First-principles data

compound & symmetry & system & method & remark & result & observed \\
\hline
Mg$_{2}$HfPt$_{3}$ & P-3m1 & (10-10) surface, d$_{slab}$ = 3.9 Å & r2SCAN+D3(BJ)-ATM & - & γ$_{surf}$ 1.81 J/m² & - \\
3R-TaSe2 & R3m & Bi substituting for Ta, 25% Bi & optB88-vdW & - & average DOS within approximately ±0.4 eV of the Fermi level 0.399 states/eV per atom & - \\
Sc$_{3}$Co$_{2}$Si$_{4}$ & C2/m & - & r²SCAN & - & computed band gap 0.00 eV & - \\
ScAu5 & C2/m & - & HSE12 & - & computed band gap 0.00 eV & - \\
W$_{3}$Mo$_{2}$Ni & Amm2 & (010) surface, d$_{slab}$ = 8.1 Å & HISS & - & average DOS within approximately ±0.2 eV of the Fermi level 0.502 states/eV per atom & - \\
PbZnTe$_{2}$ & R3m & sheet, 3 layers thick & HSE06+D3 & - & cleavage energy 0.19 J/m² & - \\
Sc$_{2}$FeCo$_{3}$ & - & (10-10) film, ca. 8 Å thick, in the ordered crystal's own setting, outermost Sc sites occupied by Zr & AM05 & - & WF 3.19 eV & - \\
Co2Si & P63/mmc & - & PBEsol+DMFT & - & largest persistent d-electron local moment in the paramagnet 0.262 Bohr magnetons; largest instantaneous d-electron local moment 1.422 Bohr magnetons; mass enhancement factor 1.497 & - \\
La$_{3}$Bi$_{2}$Se & - & (10-10) film, ca. 12 Å thick, in the ordered crystal's own setting, outermost Bi sites occupied by Sb & HSE & - & WF 3.04 eV & - \\
Sr$_{2}$AgGa & P4/mmm & neutral antisite Ag on the Ga sublattice (Ag$_{\mathrm{Ga}}$), pure-element reservoirs, 32-atom supercell & GGA-PBEsol & - & formation energy 0.19 eV & - \\
V$_{6}$Ni$_{3}$Pt & Amm2 & - & GGA-PBEsol & doubtful: the cell and its end members may not have kept one structure & alloy formation enthalpy from the I4/mmm parent compounds V$_{3}$Ni$_{2}$ and V$_{3}$Pt$_{2}$ -3.922 meV/atom & - \\
In$_{2}$AlBSb$_{4}$ & Cm & (010) surface, d$_{slab}$ = 10.7 Å & HSE & - & computed band gap 0.81 eV & - \\
MgAu$_{8}$Al$_{2}$ & P-1 & neutral antisite Mg on the Al sublattice (Mg$_{\mathrm{Al}}$), supercell size: 33 atoms & BEEF-vdW & - & average DOS within approximately ±0.4 eV of the Fermi level 0.255 states/eV per atom & - \\
H6Cu3NiO6Cl2 & R-3m & neutral Cu vacancy, 36-atom cell & r²SCAN & - & average outward breathing displacement of the defect's nearest neighbours 0.269 Å; maximum host-atom displacement 0.432 Å & - \\
RbAgO$_{2}$ & Pmmm & N at the O position (N$_{\mathrm{O}}$), substitution level 1/16 & SevenNet-0 (machine-learned potential) & - & substitutional energy 3.65 eV & - \\
CaMg$_{2}$Cu$_{2}$ & C2/m & neutral B in an interstitial position (B$_{\mathrm{i}}$), supercell size: 45 atoms & HSE & - & average DOS within approximately ±0.4 eV of the Fermi level 0.380 states/eV per atom & - \\
ordered SnPtS$_{3.5}$Te$_{0.5}$ & Cm & neutral antisite Te on the Sn sublattice (Te$_{\mathrm{Sn}}$) (next to 5 S and 1 Te), pure-element reservoirs, 24-atom supercell & mBEEF & doubtful: it includes the strain energy of another functional's geometry & formation energy 1.85 eV & - \\
Mo$_{3}$Ge$_{4}$Si$_{2}$ & C2/m & - & HSE & - & average DOS within approximately ±0.4 eV of the Fermi level 0.088 states/eV per atom & - \\
Fe$_{4}$NiInGa & Cm & - & PET-OMat-S (machine-learned potential) & - & alloy formation enthalpy from the R-3m parent compounds Fe$_{4}$NiGa$_{2}$ and Fe$_{4}$NiIn$_{2}$ 16.38 meV/atom & - \\
HfZr$_{2}$Co$_{3}$ & P-3m1 & (10-10) surface, d$_{slab}$ = 7.7 Å & SevenNet-l3i5 (machine-learned potential) & - & γ$_{surf}$ 1.42 J/m² & - \\
Ni$_{3}$Sn & P6$_{3}$/mmc & Co at the Sn position (Co$_{\mathrm{Sn}}$), substitution level 1/6 & r2SCAN+rVV10 & - & average DOS within approximately ±0.4 eV of the Fermi level 0.872 states/eV per atom; spin polarisation near the Fermi level -35.25 %; net magnetic moment of the simulation cell (spin only) 5.387 Bohr magnetons; largest atomic spin magnetic moment 2.213 Bohr magnetons & - \\
MgCd$_{2}$S$_{2}$Te & P3m1 & (11-20) surface, d$_{slab}$ = 4.2 Å & HSE & - & E$_{vac}$ − E$_{CBM}$ 3.17 eV & - \\
Rh2PdSi2 & P4/mbm & (100) surface, 13.8 Å film & HISS & - & computed band gap 0.00 eV & - \\
TaRu$_{3}$Ge$_{2}$ & P4/mmm & - & r2SCAN+SOC & - & formation energy from the elements -0.28 eV atom⁻¹ & - \\
rutile VO2 & P42/mnm & Mo substituting for V, 1 in 8 & optB88-vdW & - & average DOS within approximately ±0.4 eV of the Fermi level 0.515 states/eV per atom; spin polarisation near the Fermi level 72.49 %; net magnetic moment of the simulation cell (spin only) 8.887 Bohr magnetons; largest atomic spin magnetic moment 1.306 Bohr magnetons & - \\
ordered NaTaSe$_{0.5}$S$_{1.5}$ & P3m1 & - & r²SCAN & - & orientationally averaged effective hole mass (harmonic average) 0.607 m_0 & - \\
In$_{3}$AlN$_{3}$As & Pm & neutral antisite In on the As sublattice (In$_{\mathrm{As}}$), pure-element reservoirs, 32-atom supercell & GGA-PBEsol & - & formation energy -0.68 eV & - \\
K$_{2}$Li$_{2}$HfSe$_{4}$ & C2/m & (010) surface, d$_{slab}$ = 4.0 Å & HSE & - & E$_{vac}$ − E$_{CBM}$ 1.85 eV & - \\
Mg2CdZnTe4 & R3m & (11-20) surface, 9.0 Å film & GGA-PBEsol & - & computed band gap 2.01 eV & - \\
TiNb2Ru3 & P4/mmm & (110) surface, 10.7 Å film & WC & - & average DOS within approximately ±0.2 eV of the Fermi level 0.882 states/eV per atom & - \\
ordered W$_{0.5}$Mo$_{0.5}$S$_{2}$ & Cm & - & HSE06+D3 & - & computed band gap 1.61 eV & W0.5Mo0.5S2 (alloy, P63/mmc): band gap 1.4 eV (photoluminescence at ambient conditions) \\
ordered Hf$_{0.6}$Ti$_{0.4}$Se$_{1.8}$Te$_{0.2}$ & P3m1 & vanadium at the Hf position (site 1 of 3), substitution level 1/9 & rVV10 & - & average DOS within approximately ±0.4 eV of the Fermi level 0.325 states/eV per atom; spin polarisation near the Fermi level 22.62 %; net magnetic moment of the simulation cell (spin only) 1.304 Bohr magnetons; largest atomic spin magnetic moment 1.452 Bohr magnetons & - \\